GFN1-xTB (tight binding) gives a sheet of WSSe (+1% uniaxial strain in its plane, at right angles to a shortest lattice vector) (remark: without LO-TO splitting) a maximum zone-center phonon frequency (no LO-TO splitting) of 410 1/cm. rev-vdW-DF2 gives zinc-blende GaSb [F-43m] (+3% uniaxial strain along [111], other dimensions held) (remark: without LO-TO splitting) a maximum zone-center phonon frequency (no LO-TO splitting) of 197 1/cm. Measurements on unstrained GaSb (zinc blende, F-43m) find a highest zone-centre phonon of 225.6 cm⁻¹ (Raman scattering). SevenNet-l3i5 (machine-learned potential) predicts that ZrNbN2 [P-6m2] (+3% biaxial strain in (0001), no Poisson relaxation) (remark: without LO-TO splitting) has a maximum zone-center phonon frequency (no LO-TO splitting) of 658 1/cm. DFT-r2SCAN gives carobbiite (potassium fluoride) ((001) in-plane biaxial strain of +1.6%) (remark: without LO-TO splitting) a maximum zone-center phonon frequency (no LO-TO splitting) of 209 1/cm. As measured, unstrained KF (Fm-3m) has a highest zone-centre phonon of 185.8 cm⁻¹. rVV10 gives BiTeCl [P63mc] (-0.75% uniaxial strain along [0001]) (remark: without LO-TO splitting) a maximum zone-center phonon frequency (no LO-TO splitting) of 186 1/cm. PBEsol+U predicts that fluorite PrO2 [Fm-3m] (at p = 8 GPa) (remark: without LO-TO splitting) has a maximum zone-center phonon frequency (no LO-TO splitting) of 653 1/cm. PBE+D3(BJ) gives PtS2 [P-3m1] (+1% biaxial strain in the (0001) plane) (remark: without LO-TO splitting) a maximum zone-center phonon frequency (no LO-TO splitting) of 325 1/cm. Experiment gives PtS2 (P-3m1) a highest zone-centre phonon of 343 cm⁻¹ (film, Raman). MACE-MPA-0 (machine-learned potential) gives BaSrHf2O6 [Pmm2] (remark: without LO-TO splitting) a maximum zone-center phonon frequency (no LO-TO splitting) of 770 1/cm. DFT-PBE predicts that a sheet of HfTe2 (+1% biaxial strain in its plane) (remark: without LO-TO splitting) has a maximum zone-center phonon frequency (no LO-TO splitting) of 173 1/cm. rigid-ion Morse (force field) predicts that Ba3Zr2TiO9 [P4/mmm] (remark: without LO-TO splitting) has a maximum zone-center phonon frequency (no LO-TO splitting) of 851 1/cm. MACE-MPA-0 (machine-learned potential) predicts that B2NP [P3m1] (uniaxial strain ∥ [1-100]: +0.5%) (remark: without LO-TO splitting) has a maximum zone-center phonon frequency (no LO-TO splitting) of 730 1/cm. PET-OMat-S (machine-learned potential) gives TiAgIr2 [P4/mmm] (remark: without LO-TO splitting) a maximum zone-center phonon frequency (no LO-TO splitting) of 212 1/cm. DFT-PBEsol gives NiSe [P42/mmc] (+3% uniaxial strain along [001], other dimensions held) (remark: without LO-TO splitting) a maximum zone-center phonon frequency (no LO-TO splitting) of 298 1/cm. MACE-MPA-0 (machine-learned potential) predicts that CuZn2O3 [P3m1] (remark: without LO-TO splitting) has a maximum zone-center phonon frequency (no LO-TO splitting) of 461 1/cm. PBE+D3(BJ) predicts that ordered InSe0.5S0.5 [P3m1] (remark: without LO-TO splitting) has a maximum zone-center phonon frequency (no LO-TO splitting) of 272 1/cm. DFT-PBE predicts that LaIn2Sn [P4/mmm] (remark: without LO-TO splitting) has a maximum zone-center phonon frequency (no LO-TO splitting) of 141 1/cm.